DFT results

DFT-PBEsol run on hexagonal Sc2Co3Si (scandium cobalt silicide) (P6_3/mmc) finished: cell volume per atom = 13.1 Å3/atom; vs experiment: volume = 13.96 Å³/atom (diffraction)
DFT-HSE06 run on AgLiCdSiSe4 (I-4) finished: cell volume per atom = 24.9 Å3/atom
MACE-MPA-0 (machine-learned potential) run on monoclinic La2ScInO6 (lanthanum scandium indium oxide) (P2_1/c) finished: cell volume per atom = 14.0 Å3/atom
PET-OMat-S (machine-learned potential) run on tetragonal Fe-Rh-Pd compound FeRhPd (P4/nmm) finished: cell volume per atom = 13.1 Å3/atom
PET-OMAD-S+D3(BJ) (machine-learned potential) run on monoclinic Bi2Sb4Se4Te5 (Cm) finished: cell volume per atom = 28.1 Å3/atom
MACE-MPA-0 (machine-learned potential) run on orthorhombic Na3LiO4 (sodium lithium oxide) (Amm2) finished: cell volume per atom = 14.1 Å3/atom
DFT-r2SCAN run on monoclinic LaYO3 (lanthanum yttrium oxide) (C2/m) finished: cell volume per atom = 15.1 Å3/atom
DFT-r2SCAN run on cubic Sc-Rh compound ScRh3 (Pm-3m) finished: cell volume per atom = 14.8 Å3/atom; vs experiment: volume = 14.81 Å³/atom (diffraction)
r2SCAN+rVV10 run on cubic Rb2MnI6 (rubidium manganese iodide) (Fm-3m) finished: cell volume per atom = 38.6 Å3/atom
DFT-HSE06 run on orthorhombic Cs3H2F (Immm) finished: cell volume per atom = 30.8 Å3/atom
DFT-r2SCAN run on tetragonal BaCoRhGe2 (barium cobalt rhodium germanide) (I-4m2) finished: cell volume per atom = 20.6 Å3/atom
rev-vdW-DF2 run on monoclinic Mo2S2SeTe (Cm) finished: cell volume per atom = 20.6 Å3/atom
DFT-r2SCAN run on hexagonal MgTi4InN2 (magnesium titanium indium nitride) (P-6m2) finished: cell volume per atom = 14.5 Å3/atom
SevenNet-0 (machine-learned potential) run on monoclinic W-Al compound W5Al (C2/m) finished: cell volume per atom = 16.0 Å3/atom
DFT-PBEsol run on tetragonal Ti-Cu-Pt compound Ti3CuPt2 (P4/mmm) finished: cell volume per atom = 14.6 Å3/atom
DFT-PBEsol run on ScAg5 (F-43m) finished: cell volume per atom = 18.1 Å3/atom